First-principles data

HfNbC2 (P-3m1) by DFT-PBEsol -> stiffness matrix element C13 112.7 GPa, stiffness matrix element C33 651.9 GPa, stiffness matrix element C44 112.9 GPa, intraband plasma frequency ω_p (isotropic average) 4.637 eV, basal-plane Drude plasma energy ħω_p 4.854 eV, intraband plasma energy for polarisation parallel to the c axis 4.170 eV
ordered Ga0.5Al0.5P (R3m) by DFT-PBEsol -> stiffness matrix element C13 43.47 GPa, stiffness matrix element C33 170.2 GPa, stiffness matrix element C44 43.22 GPa, polycrystalline Poisson's ratio ν (Hill average) 0.259, Vickers hardness predicted by an empirical model 7.415 GPa, polycrystalline P-wave velocity 6.825 km/s
calcite-type scandium borate (R-3c) by DFT-PBEsol -> stiffness matrix element C13 113.3 GPa, stiffness matrix element C33 203.3 GPa, stiffness matrix element C44 78.06 GPa, polycrystalline Poisson's ratio ν (Hill average) 0.297, polycrystalline P-wave velocity 8.998 km/s, transverse elastic wave velocity in the polycrystal 4.832 km/s
CuPt (P-6m2) by DFT-PBEsol -> stiffness matrix element C13 139.8 GPa, stiffness matrix element C33 351.4 GPa, stiffness matrix element C44 51.43 GPa, polycrystalline Poisson's ratio ν (Hill average) 0.338, polycrystalline P-wave velocity 4.596 km/s, transverse elastic wave velocity in the polycrystal 2.275 km/s
bromellite (beryllium oxide), at p = 12 GPa by DFT-PBEsol -> stiffness matrix element C13 122.0 GPa, stiffness matrix element C33 541.7 GPa, stiffness matrix element C44 143.6 GPa, polycrystalline Poisson's ratio ν (Hill average) 0.242, polycrystalline P-wave velocity 12.28 km/s, transverse elastic wave velocity in the polycrystal 7.167 km/s; vs experiment: BeO (P63mc) at ambient pressure: Poisson's ratio = 0.252 (ceramic, 99.5% pure, density 2.86 g/cm3, acoustic microscopy pulse echo), transverse speed of sound = 7.3 km/s; BeO (bromellite, P63mc) at ambient pressure: C33 = 494 GPa, C44 = 153 GPa; BeO (hexagonal, P63mc) at ambient pressure: C13 = 88.5 GPa; BeO (wurtzite, P63mc) at ambient pressure: longitudinal speed of sound = 12.391 km/s (298 K, Hill average of single-crystal elastic constants, ultrasonic pulse)
ordered Ti0.5Hf0.5C (P4/mmm) by DFT-PBEsol -> stiffness matrix element C13 107.5 GPa, stiffness matrix element C33 552.6 GPa, stiffness matrix element C44 169.5 GPa, polycrystalline Poisson's ratio ν (Hill average) 0.205, polycrystalline P-wave velocity 7.354 km/s, transverse elastic wave velocity in the polycrystal 4.478 km/s
Zr2CN (P4/mmm) by DFT-PBEsol -> stiffness matrix element C13 108.9 GPa, stiffness matrix element C33 541.3 GPa, stiffness matrix element C44 163.6 GPa, polycrystalline Poisson's ratio ν (Hill average) 0.209, polycrystalline P-wave velocity 8.402 km/s, transverse elastic wave velocity in the polycrystal 5.094 km/s
rutile GeO2 (P42/mnm), at 6 GPa by DFT-PBEsol -> stiffness matrix element C13 188.9 GPa, stiffness matrix element C33 568.4 GPa, stiffness matrix element C44 150.6 GPa, polycrystalline Poisson's ratio ν (Hill average) 0.281; vs experiment: GeO2 (P42/mnm) at ambient pressure: C13 = 187.4 GPa (single crystal, ultrasonics), C33 = 599.4 GPa (single crystal, ultrasonics), C44 = 161.5 GPa (single crystal, ultrasonics); GeO2 (tetragonal, P42/mnm) at ambient pressure: Poisson's ratio = 0.26 (isotropic average)
NbSiC2 (P-4m2) by DFT (LDA) -> stiffness matrix element C13 157.8 GPa, stiffness matrix element C33 327.5 GPa, stiffness matrix element C44 53.45 GPa, polycrystalline Poisson's ratio ν (Hill average) 0.388, polycrystalline P-wave velocity 7.355 km/s, transverse elastic wave velocity in the polycrystal 3.144 km/s
VZrCSi (P4/mmm) by DFT-PBEsol -> stiffness matrix element C13 56.41 GPa, stiffness matrix element C33 294.2 GPa, stiffness matrix element C44 50.49 GPa, polycrystalline Poisson's ratio ν (Hill average) 0.279, polycrystalline P-wave velocity 7.241 km/s, transverse elastic wave velocity in the polycrystal 4.011 km/s
InAl2P2As (P3m1) by DFT-PBEsol -> stiffness matrix element C13 40.96 GPa, stiffness matrix element C33 143.5 GPa, stiffness matrix element C44 33.87 GPa, polycrystalline Poisson's ratio ν (Hill average) 0.280, Vickers hardness predicted by an empirical model 5.812 GPa, polycrystalline P-wave velocity 5.832 km/s
RuIrAgCu (P3m1) by DFT (r2SCAN) -> stiffness matrix element C13 114.6 GPa, stiffness matrix element C33 305.0 GPa, stiffness matrix element C44 46.17 GPa, intraband plasma frequency ω_p (isotropic average) 6.291 eV, basal-plane Drude plasma energy ħω_p 6.837 eV, intraband plasma energy for polarisation parallel to the c axis 5.025 eV
NbMo2 (I4/mmm) by DFT-PBEsol -> stiffness matrix element C13 154.0 GPa, stiffness matrix element C33 422.8 GPa, stiffness matrix element C44 86.36 GPa, intraband plasma frequency ω_p (isotropic average) 7.455 eV, basal-plane Drude plasma energy ħω_p 7.699 eV, intraband plasma energy for polarisation parallel to the c axis 6.940 eV
BeZnS2 (P-4m2) by DFT-PBE -> stiffness matrix element C13 49.78 GPa, stiffness matrix element C33 126.8 GPa, stiffness matrix element C44 58.43 GPa, polycrystalline Poisson's ratio ν (Hill average) 0.218, polycrystalline P-wave velocity 6.151 km/s, transverse elastic wave velocity in the polycrystal 3.695 km/s
NbTiN2 (R3m) by DFT-PBEsol -> stiffness matrix element C13 192.1 GPa, stiffness matrix element C33 335.9 GPa, stiffness matrix element C44 68.51 GPa, intraband plasma frequency ω_p (isotropic average) 4.863 eV, basal-plane Drude plasma energy ħω_p 4.927 eV, intraband plasma energy for polarisation parallel to the c axis 4.732 eV; vs experiment: Ti0.5Nb0.5N (alloy, Fm-3m): plasma energy = 8.57 eV (film, ellipsometry), plasma energy = 8.67 eV (film, ellipsometry)
TaVN (P3m1) by DFT-PBEsol -> stiffness matrix element C13 178.0 GPa, stiffness matrix element C33 458.4 GPa, stiffness matrix element C44 115.2 GPa, intraband plasma frequency ω_p (isotropic average) 5.093 eV, basal-plane Drude plasma energy ħω_p 4.915 eV, intraband plasma energy for polarisation parallel to the c axis 5.432 eV
AlB2-type tantalum diboride by DFT-PBEsol -> stiffness matrix element C13 210.6 GPa, stiffness matrix element C33 487.7 GPa, stiffness matrix element C44 230.2 GPa, polycrystalline Poisson's ratio ν (Hill average) 0.226, polycrystalline P-wave velocity 6.993 km/s, transverse elastic wave velocity in the polycrystal 4.160 km/s
TiAgCuAl (P4mm) by DFT-PBEsol -> stiffness matrix element C13 118.1 GPa, stiffness matrix element C33 152.4 GPa, stiffness matrix element C44 91.37 GPa, intraband plasma frequency ω_p (isotropic average) 4.928 eV, basal-plane Drude plasma energy ħω_p 5.088 eV, intraband plasma energy for polarisation parallel to the c axis 4.591 eV
PtAg (P4/mmm) by DFT-PBEsol -> stiffness matrix element C13 158.5 GPa, stiffness matrix element C33 229.9 GPa, stiffness matrix element C44 60.76 GPa, intraband plasma frequency ω_p (isotropic average) 6.937 eV, basal-plane Drude plasma energy ħω_p 7.640 eV, intraband plasma energy for polarisation parallel to the c axis 5.258 eV
aluminium monoiodide (AlI) (P6_3/mmc) by DFT-PBEsol -> stiffness matrix element C13 16.77 GPa, stiffness matrix element C33 51.91 GPa, stiffness matrix element C44 15.74 GPa, polycrystalline Poisson's ratio ν (Hill average) 0.231, polycrystalline P-wave velocity 2.346 km/s, transverse elastic wave velocity in the polycrystal 1.388 km/s
PbHg2 (P6/mmm) by DFT-PBEsol -> stiffness matrix element C13 46.56 GPa, stiffness matrix element C33 53.08 GPa, stiffness matrix element C44 11.14 GPa, polycrystalline Poisson's ratio ν (Hill average) 0.444, polycrystalline P-wave velocity 2.152 km/s, transverse elastic wave velocity in the polycrystal 0.684 km/s
BaAlGe (P-6m2) by PBE+D3(BJ) -> stiffness matrix element C13 20.94 GPa, stiffness matrix element C33 71.21 GPa, stiffness matrix element C44 36.21 GPa, polycrystalline Poisson's ratio ν (Hill average) 0.187, polycrystalline P-wave velocity 4.497 km/s, transverse elastic wave velocity in the polycrystal 2.792 km/s
KO3Br (R3m) by DFT-PBEsol -> stiffness matrix element C13 13.37 GPa, stiffness matrix element C33 23.68 GPa, stiffness matrix element C44 16.39 GPa, polycrystalline Poisson's ratio ν (Hill average) 0.221, polycrystalline P-wave velocity 3.498 km/s, transverse elastic wave velocity in the polycrystal 2.094 km/s
TaWN (P3m1) by DFT (r2SCAN) -> stiffness matrix element C13 302.4 GPa, stiffness matrix element C33 410.9 GPa, stiffness matrix element C44 33.91 GPa, intraband plasma frequency ω_p (isotropic average) 7.227 eV, basal-plane Drude plasma energy ħω_p 6.815 eV, intraband plasma energy for polarisation parallel to the c axis 7.988 eV